DFT results

monoclinic TaWC (space group C2/m) / PBE / lattice constant a 10.96 Å / lattice constant b 3.092 Å / lattice constant c 5.377 Å / density 15.72 g/cm³ / mean distance to the nearest neighbour 2.143 Å / β of the conventional cell 119.1 °
ZrPtSi2 (space group Pmma) / r2SCAN / volume 16.6 Å³/atom
rhombohedral ordered Cd₀.₂Zn₀.₈S (space group R3m), uniaxial [0001] strain of -1% / PET-OMat-S (machine-learned potential) / volume 21.2 Å³/atom
TiVO4 (space group Cmmm), +0.8% biaxial strain in the (100) plane / PBE / density of states within about 0.2 eV of the Fermi level 0.479 states/eV per atom / spin polarisation near the Fermi level 99.45 % / largest spin moment on one atom 0.832 μB
cubic SrSnO3 (space group Pm-3m), at 2.5 GPa / HSE06@PBE / calculated band gap 3.33 eV; vs experimental value: SrSnO3 (Pnma): optical gap = 3.88 eV (298 K, direct allowed transition, undoped, UV-visible absorption)
W4S3Se5 (space group Cm), Cm order with 55% unlike pairs / GFN1-xTB (tight binding) / calculated band gap 1.47 eV
BiSbSeTe₂, two-dimensional structure, +1.6% in-plane uniaxial strain perpendicular to the shortest lattice vector / PBE / lowest optical phonon at the zone centre (negative if imaginary) 37.44 cm⁻¹
orthorhombic InAlPSb (space group Pmm2), (001)-plane biaxial strain: -1% / PBE / lowest optical phonon at the zone centre (negative if imaginary) 64.36 cm⁻¹
tetragonal SrCu₂S₂ (space group I4/mmm) / PET-OMat-S (machine-learned potential) / lowest optical phonon at the zone centre (negative if imaginary) 77.92 cm⁻¹
rhombohedral RuNiAl₄ (space group R3̄m) / PET-OMat-S (machine-learned potential) / formation energy -0.38 eV/atom
hexagonal WSnS₄ (space group P6̄m2) / rev-vdW-DF2 / lattice constant a 3.379 Å / lattice constant c 12.17 Å / density 5.945 g/cm³ / mean distance to the nearest neighbour 2.511 Å
trigonal Pb₆SeS₂Te₃ (space group P31m) / r2SCAN / hole mass (harmonic mean over directions) 0.503 m_e
rhombohedral InGaZnO₄ (space group R3m) / r2SCAN (remark: doubtful) / hole mass (harmonic mean over directions) 1.203 m_e
defect chalcopyrite HgGa₂Se₄ / PET-OMAD-S (machine-learned potential) / formation energy -0.49 eV/atom
monoclinic Rb₂NaVO₄ (space group P2₁/m) / PBE+U / formation energy -2.31 eV/atom
trigonal Sn₂GeSe₃ (space group P3̄m1), (0001)-plane biaxial strain: -1.5% / PBE / calculated band gap 0.00 eV
hexagonal V₂WC₃ (space group P6̄2c), at the lattice parameters of V₂WN₃ / r2SCAN / density of states within about 0.4 eV of the Fermi level 0.699 states/eV per atom
triclinic ordered Hf₀.₂₅Zr₀.₇₅O₂ (space group P1), uniaxial [001] strain of -1.5% / HSE06@PBE / calculated smallest direct gap 5.652 eV
chalcopyrite CuAlSe₂ / r2SCAN / volume 21.6 Å³/atom; vs experimental value: volume = 21.54 Å³/atom (diffraction)
orthorhombic MgAl₃ (space group Cmmm), (001)-plane biaxial strain: +3% / MEAM (force field) (remark: without LO-TO splitting) / highest zone-center phonon frequency 310 cm-1
orthorhombic ordered Hf₀.₂₅Ti₀.₇₅O₂ (space group Cmmm), +2% strain along [100], no Poisson relaxation / PBE / hole mass (harmonic mean over directions) 3.354 m_e / energy relative to the unstrained cell 5.241 meV/atom / uniaxial stress, positive in tension 7.728 GPa
rhombohedral Y₂PbZrO₆ (space group R32) / MACE-MPA-0 (machine-learned potential) / volume 15.3 Å³/atom
tetragonal Nb₂PtCu (space group P4/mmm) / SevenNet-l3i5 (machine-learned potential) / shear modulus (Hill average) 31.87 GPa / Young's modulus (Hill average) 90.20 GPa / elastic constant C11 190.1 GPa / elastic constant C12 183.4 GPa / elastic constant C13 148.2 GPa / elastic constant C33 258.2 GPa
cubic CaLaRu₂O₆ (space group Fm3̄m) / BLYP / density of states within about 0.2 eV of the Fermi level 0.649 states/eV per atom / spin polarisation near the Fermi level -33.58 % / largest spin moment on one atom 0.807 μB